In the lab, unstrained PtS (P42/mmc) shows a volume of 18.36 Å³/atom (diffraction). According to GFN1-xTB (tight binding), cooperite (PtS) ((100)-plane biaxial strain: -1.5%) has a volume of 19 Å³/atom.